Computed values

According to r2SCAN+D3, farringtonite (magnesium phosphate) has a lattice constant a of 5.077 angstrom, a cell parameter along the b axis of 8.161 angstrom, a cell parameter along the c axis of 8.809 angstrom and a lattice parameter β of 121.21 degrees. In the lab, it shows a = 10.215, b = 4.739, c = 5.907 Å (chopinite (Mg-sarcopside), Mg3(PO4)2-II, 298 K, P21/a setting, powder XRD, on the paper's own axes). At the revTPSS level, Ti2GaN MAX phase shows a lattice constant a of 2.985 angstrom and a cell parameter along the c axis of 13.256 angstrom. In experiments on Ti2GaN (P63/mmc), a = 3, c = 13.3 Å. According to revTPSS, La2MgTiO6 (lanthanum magnesium titanate) (space group P21/c) has a lattice constant a of 5.562 angstrom, a cell parameter along the b axis of 5.583 angstrom, a cell parameter along the c axis of 9.622 angstrom and a lattice parameter β of 125.21 degrees. In experiments on La2MgTiO6 (P21/c), a = 5.564 Å (powder XRD, on the paper's own axes). According to BLYP, Cs2Hg3S4 (space group Ibam) has a lattice constant a of 6.637 angstrom, a cell parameter along the b axis of 12.554 angstrom and a cell parameter along the c axis of 14.994 angstrom. In experiments on it, a = 6.278, b = 11.601, c = 14.431 Å (293 K, diffraction, on the paper's own axes). According to RPBE, Heusler Co2TiSn has a lattice constant a of 6.142 angstrom. Measurements on it find a = 6.07 Å (L2_1 full Heusler). According to HSE06, ErFeO3 (space group Pnma) has a lattice constant a of 5.558 angstrom, a cell parameter along the b axis of 7.578 angstrom and a cell parameter along the c axis of 5.228 angstrom. Experimentally, ErFeO3 (Pnma) has a = 5.252, b = 5.576, c = 7.579 Å (orthorhombic distorted perovskite, Pbnm setting, diffraction, on the paper's own axes). At the rev-vdW-DF2 level, cubic Laves phase ScIr2 shows a lattice constant a of 7.367 angstrom. Experimentally, it has a = 7.346 Å (C15 Cu2Mg type). At the HSE06 level, cubic indium oxide shows a lattice constant a of 10.138 angstrom. In the lab, it shows a = 10.118 Å (bulk). At the r²SCAN level, RbAg2SbS4 (space group P3221) shows a lattice constant a of 6.672 angstrom and a cell parameter along the c axis of 16.770 angstrom. As measured, it has a = 6.63, c = 16.7 Å (diffraction). According to B3LYP, Ag4V2O7 (silver pyrovanadate) (space group Pbca) (remark: it relaxed far from the starting structure) has a lattice constant a of 10.981 angstrom, a cell parameter along the b axis of 16.038 angstrom and a cell parameter along the c axis of 20.180 angstrom. At the HSE06+D3 level, Cs5P5Se12 (space group P-4) shows a lattice constant a of 13.620 angstrom and a cell parameter along the c axis of 7.428 angstrom. When it is measured, a = 13.968, c = 7.546 Å (292 K, diffraction). According to PBEsol, ottemannite tin sesquisulfide (space group Pnma) has a lattice constant a of 8.798 angstrom, a cell parameter along the b axis of 3.769 angstrom and a cell parameter along the c axis of 13.819 angstrom. In the lab, it shows a = 8.864, b = 3.747, c = 14.02 Å (diffraction, on the paper's own axes).